First-principles data

## Pb₂SnTiO₆ (I4/m, #87), (100)-oriented surface, film thickness 11.4 Å
LAK results
electron affinity: 3.74 eV

## hcp cadmium metal (P6₃/mmc, #194), (0001)-oriented surface, film thickness 5.6 Å
DFT (PBE) results
calculated band gap: 0.00 eV
measured: bulk Cd (P63/mmc): band gap 0 eV (a metal, no gap)

## SnS2 (I-42d), (110) surface, 13.0 Å film
HSE06@PBE results
calculated smallest direct gap: 2.514 eV
measured: bulk SnS2 (CdI2 type (C6), P-3m1): smallest direct gap 2.88 eV (direct transition, optical absorption)

## CsTlSnF₆ (P3m1, #156)
DFT (r2SCAN) results
remark: doubtful: it includes the strain energy of another functional's geometry
energy of mixing from Tl2SnF6 and Cs2SnF6 in the P-3m1 structure: 12.85 meV/atom

## ordered W₀.₇₅Mo₀.₂₅S₁.₂₅Te₀.₅Se₀.₂₅ (Pm, #6)
rev-vdW-DF2 results
formation energy: -0.69 eV per atom

## V₂MnCo (P4/mmm, #123)
MACE-MPA-0 (machine-learned potential) results
elastic constant C44: 71.09 GPa
Poisson's ratio (Hill average): 0.355
longitudinal speed of sound in a polycrystal: 6.152 km/s
transverse speed of sound in a polycrystal: 2.919 km/s
elastic Debye temperature: 427.3 K

## CsReN2F2 (C2/c)
PET-MAD-S 1.6 (machine-learned potential) results
volume: 19.4 Å³ per atom

## Pb2SSe (R-3m), neutral Pb-on-Se antisite, 28-atom cell
DFT-LDA results
net spin moment of the cell: 0.003 μB
largest spin moment on one atom: 0.001 μB

## zinc blende gallium(III) arsenide (F4̄3m, #216), (110)-oriented surface, film thickness 8.0 Å
HSE06@PBE results
ionization energy: 5.31 eV
measured: ionisation energy 5.49 eV ((110) face, photothreshold)

## orthorhombic Sb2Se3 (Pnma), sheet, 1 layer
rev-vdW-DF2 results
electron affinity: 4.60 eV
measured: Sb2Se3 (Pnma): electron affinity 4.15 eV

## Bi₄Sb₂Te₃S₆, freestanding sheet
HSE06@PBE results
remark: doubtful
electron affinity: 4.60 eV

## HfScW₂V₂ (Imm2, #44)
SCAN results
remark: doubtful: it includes the strain energy of another functional's geometry
formation energy: 0.02 eV per atom

## beta-Si3N4 (P63/m), (0001) surface, 7.3 Å film
r²SCAN+D3(BJ) results
electron affinity: 3.71 eV
measured: Si3N4 (amorphous): electron affinity 2 eV

## Mo₃Fe₃N (Fd3̄m, #227)
DFT (PBE) results
remark: not the ground state
lattice constant a: 11.01 Å
measured: a = 11.078 Å (powder X-ray diffraction)

## ordered CuIn₀.₅Ga₀.₅O₂ (P3̄m1, #164), Sn(Ga), 1 in every 4 substituted
DFT (PBE) results
lattice constant a: 3.245 Å
lattice constant c: 11.71 Å
mean distance from the doped site to its 6 nearest neighbours: 2.178 Å
change in volume per atom: 3.832 %

## Zn2SSe (P-4m2), neutral Zn-on-S antisite, 32-atom cell, from the pure elements
DFT (PBE) results
formation energy: 4.44 eV